{"formula": "HfSiO4", "sg": "Cmmm", "case": "neutral Si vacancy, 24-atom cell, from the pure elements", "xc": "MACE-MPA-0+D3(BJ) (machine-learned potential)", "E_f [eV]": 12.59}
{"formula": "MgGeO₃ (100)", "sg": "C2/m, monoclinic", "case": "12.4 Å thick", "expt.": "bulk MgGeO3 (Pbca): optical gap = 5.68 eV (polycrystal, 295 K, diffuse reflectance)", "xc": "GGA-PBE", "calculated minimum direct band gap [eV]": 3.075}
{"formula": "delta3-MoN", "case": "In at the Mo position (In_{Mo}) (site 1 of 2), on 1 of 16 sublattice sites", "xc": "r²SCAN", "remark": "doubtful: the cells may differ in a second way, such as a distortion that only some of them made, so their differences needn't come from the stated change", "DOS near EF (about ±0.4 eV) [states/eV per atom]": 0.358}
{"formula": "CdPbO₂", "sg": "P4mm, tetragonal", "case": "freestanding sheet, N = 2 layers", "xc": "DFT-LDA", "calculated electronic band gap [eV]": 1.33}
{"formula": "ordered ZnSe₀.₂₅Te₀.₁₂₅S₀.₆₂₅", "sg": "Pm, monoclinic", "xc": "PET-MAD-S 1.6 (machine-learned potential)", "shear modulus (VRH average) [GPa]": 31.37, "VRH Young's modulus [GPa]": 81.36, "highest Γ-point phonon frequency of the simulation cell [cm-1]": 324.0, "mixing enthalpy with respect to R3m Zn₄SeTe₃ and R3m Zn₄SeS₃ [meV per atom]": 23.67, "Poisson's ratio (Voigt–Reuss–Hill average)": 0.297, "aggregate compressional wave velocity VP [km s⁻¹]": 4.808}
{"formula": "In", "sg": "I4/mmm", "case": "(110) surface, 9.7 Å film", "expt.": "bulk In (I4/mmm): band gap = 0 eV (a metal, no gap)", "xc": "r²SCAN", "calculated electronic band gap [eV]": 0.00}
{"formula": "SnHgSeTe", "sg": "R3m", "case": "sheet, 4 layers", "xc": "PBEsol+D3", "calculated electronic band gap [eV]": 0.00}
{"formula": "CuPt-ordered GaP₀.₅As₀.₅", "sg": "R3m, rhombohedral", "case": "Sb at the As position (Sb_{As}), on 1 of 7 sublattice sites", "expt.": "undoped GaP0.5As0.5 (alloy, F-43m): band gap = 2.0 eV (300 K)", "xc": "PW91", "calculated maximum gap around the Fermi energy [eV]": 0.784, "calculated energy gap between occupied and unoccupied states [eV]": 0.784}
{"formula": "CdZrO₃", "sg": "R32, rhombohedral", "xc": "GGA-PBEsol", "directionally averaged hole effective mass (harmonic mean) [m_e]": 1.536, "shear modulus (VRH average) [GPa]": 41.11, "VRH Young's modulus [GPa]": 113.1, "C11 [GPa]": 232.4, "C12 [GPa]": 149.3, "C13 [GPa]": 105.7}
{"formula": "rutile MgF₂ (001)", "sg": "P4₂/mnm, tetragonal", "case": "4.5 Å thick", "xc": "r²SCAN", "electron affinity χ [eV]": 1.37}
{"formula": "MoSe2", "case": "sheet", "xc": "PW91", "electron affinity χ [eV]": 3.97}
{"formula": "lacunar spinel GaTa₄Se₈", "expt.": "volume = 21.37 Å³/atom (293 K, diffraction)", "xc": "GGA-PBEsol", "atomic volume [Å³ per atom]": 21.3}
{"formula": "V₂ON", "sg": "P4/mmm, tetragonal", "xc": "PET-MAD-S 1.6 (machine-learned potential)", "atomic volume [Å³ per atom]": 8.8}
{"formula": "Sb2Te3", "case": "P substituting for Te (3-fold site) in a sheet, 8.33% P", "xc": "AM05", "remark": "doubtful", "workfunction [eV]": 4.96}
{"formula": "cubic ScN (110)", "case": "7.9 Å thick", "xc": "RPBE", "DOS near EF (about ±0.2 eV) [states/eV per atom]": 0.115}
{"formula": "Zr2AlC MAX phase", "sg": "P63/mmc", "case": "P substituting for C, 1 in 8", "xc": "MACE-MPA-0 (machine-learned potential)", "ΔE_sub [eV]": 0.21}
{"formula": "rhombohedral WS₂", "case": "freestanding sheet, 1-layer", "expt.": "WS2 (R3m): ionisation energy = 5.74 eV (film, 1 layer)", "xc": "PBE0", "ionization potential [eV]": 6.37}
{"formula": "GeSb2S2Te2", "sg": "R3m", "case": "sheet, 2 layers", "xc": "GGA-PBEsol", "remark": "doubtful", "workfunction [eV]": 6.21}
{"formula": "InAl₂P₂As", "sg": "P3m1, trigonal", "xc": "GGA-PBEsol", "bulk modulus [GPa]": 74}
{"formula": "HfTaSe4", "sg": "C2/m", "case": "sheet, 2 layers", "xc": "PBE+D3(BJ)", "cleavage energy [J/m^2]": 0.56}
{"formula": "alpha-GeS", "expt.": "hole mass = 1.59 m_e (orthorhombic layered, along b, 77 K, ARPES)", "xc": "r²SCAN+rVV10", "directionally averaged hole effective mass (harmonic mean) [m_e]": 0.458}
{"formula": "monoclinic Ga₂Se₃", "expt.": "Ga2Se3 (phase not stated): formation enthalpy = -405.85 kJ/mol, or -0.84127 eV/atom (298 K)", "xc": "RPBE", "remark": "doubtful: it includes the strain energy of another functional's geometry", "heat of formation [eV per atom]": -0.55}
{"formula": "HfSn2S6", "case": "sheet", "xc": "GGA-PBEsol", "directionally averaged hole effective mass (harmonic mean) [m_e]": 0.402}
{"formula": "ordered Si₀.₅Ge₀.₅ (101̄0)", "sg": "P6₃mc, hexagonal", "case": "H-terminated 6.8 Å slab", "xc": "r²SCAN", "electron affinity χ [eV]": 3.46}